Simulation summary

We ran r2SCAN on β-AuCd ((110) biaxial strain, ε = +1%) and found that its calculated band gap is 0.00 eV.

When platinum thallium silicide (Pt5TlSi) (P4/mmm) is calculated with SevenNet-0 (machine-learned potential), the volume is 16.7 Å³/atom.

When argutite (GeO2) (shear strain of +6.75% between the [100] and [001] directions) is calculated with PBEsol, the static permittivity is 14.4. Measurements on unstrained GeO2 (P42/mnm) find a static permittivity of 14.5 (single crystal, in the basal plane, infrared reflectance).

When Sn2CdZnO4 (P4/mmm) is calculated with PBEsol (remark: without LO-TO splitting), the top optical phonon is 274 cm-1.

We ran PBEsol on CrMoCN (P-6m2) (at 8 GPa) and found that its lattice constant a is 2.745 Å, its lattice constant c is 10.78 Å, its density is 8.209 g/cm³, its mean distance to the nearest neighbour is 2.042 Å, its shortest distance from C to its first shell of neighbours is 2.015 Å and its longest distance from C to its first shell of neighbours is 2.146 Å.

When InGa2B3N6 (P3m1) (P = 3 GPa) is calculated with PBE, the volume is 9.3 Å³/atom.

We ran PBE+D3(BJ) on HfPtS2Se2 (P2/m) (remark: without LO-TO splitting) and found that its top optical phonon is 318 cm-1.

We ran HSE06@PBE on WO3 (P4/nmm) and found that its calculated smallest direct gap is 2.209 eV. Experimentally, WO3 (P21/c) has a smallest direct gap of 3.5 eV (direct optical gap, photoelectrochemical).

We ran PBEsol on yttrium scandium indium nitride (YSc2InN4) (I4/mmm) (under uniaxial strain of -2.4% in the [110] direction, other dimensions fixed) and found that its calculated band gap is 0.54 eV.

We ran LDA on Zr2CN (P4/mmm) (P4/mmm order with 22% unlike pairs) and found that its calculated band gap is 0.00 eV.

We ran LAK on an atomically thin sheet of molybdenum sulfide (MoS2) (in-plane εxx = εyy = +0.5%) and found that its electron affinity is 4.27 eV.

We ran rev-vdW-DF2 on Sn2Mo2SSe7 (P3m1) and found that its density of states within about 0.4 eV of the Fermi level is 0.390 states/eV per atom.

We ran r2SCAN on magnesium cadmium sulfide (MgCdS2) (P3m1) and found that its calculated band gap is 2.48 eV.

When vanadium platinum sulfide (VPtS4) (P2/m) is calculated with PBE+D3(BJ), the lattice constant a is 5.119 Å, the lattice constant b is 3.404 Å, the lattice constant c is 5.977 Å, the density is 5.967 g/cm³, the mean distance to the nearest neighbour is 2.372 Å and the β of the conventional cell is 90.09 °.

When Hf4AgCu intermetallic (C2/m) ([001] axis strained uniaxially by -2%) is calculated with MACE-MPA-0 (machine-learned potential), the volume is 19.6 Å³/atom.

We ran PBE on rhombohedral perovskite KNbO3 (remark: doubtful: it includes the strain energy of another functional's geometry) and found that its energy relative to the Amm2 structure is -0.33 meV/atom.